1. TaAs (space group P-6m2): GGA-PBE density of states within about 0.2 eV of the Fermi level 0.144 states/eV per atom
2. SnSi2 (space group Imma): GGA-PBEsol volume 24 Å³ per atom
3. AlInGa4P4As2 (space group Cm), Si substitutional on P (next to 1 Al and 3 Ga), 1 in 12: r²SCAN (remark: doubtful: it includes the strain energy of another functional's geometry) substitution energy 2.1 eV
4. (001)-oriented Ir2SbAsS2 surface (space group P21), 17.7 Å film: LDA calculated band gap 0.4 eV
5. (11-20)-oriented ordered ZnS0.75Se0.25 surface (space group P3m1), 3.8 Å film: r²SCAN surface energy 0.4 J/m²
6. Cu5AuSn2 (space group Amm2): r²SCAN+SOC density of states within about 0.4 eV of the Fermi level 0.258 states/eV per atom
7. WAlN2 (space group P3m1), (11-20) surface, 7.4 Å film: GGA-PBE density of states within about 0.2 eV of the Fermi level 0.174 states/eV per atom
8. CoNiAl2 (space group P4/mmm), (110) surface, 5.9 Å film: r²SCAN surface energy 2.1 J/m²
9. Y3In2Al2GaN8 (space group Cm): GGA-PBEsol mean distance from Al to its 5 nearest neighbours 2.138 Å, mean distance from Ga to its 5 nearest neighbours 2.158 Å
10. MoPt2Si3 (space group Pmc21): GGA-PBEsol lattice constant a 3.482 Å, lattice constant b 9.149 Å, lattice constant c 5.472 Å; vs experiment: a = 3.484, b = 9.151, c = 5.482 Å (293 K, diffraction, on the paper's own axes)
11. ZrSSe (space group P3m1), free-standing 2D crystal, 2 layers: HSE06@PBE calculated band gap 1.4 eV; vs experiment: bulk ZrSSe (alloy, P-3m1): band gap = 1.32 eV (optical absorption)
12. L10 NiFe (space group P4/mmm), (110) surface, 7.1 Å film: LDA (remark: doubtful: it includes the strain energy of another functional's geometry) surface energy 3.0 J/m²
13. ScNbP2Br2 (space group Pm), free-standing 2D crystal, 3 layers: PBE+D3(BJ) cleavage energy 0.4 J/m²
14. MgFeClI3, free-standing 2D crystal: r²SCAN magnetic moment 0.7 μB per atom
15. Zr2NbN3 (space group P-3m1): PET-OMat-S (machine-learned potential) volume 12 Å³ per atom
16. NaLiAg6I8 (space group F-43m): PBE+D3 hole mass (harmonic mean over directions) 0.551 m_e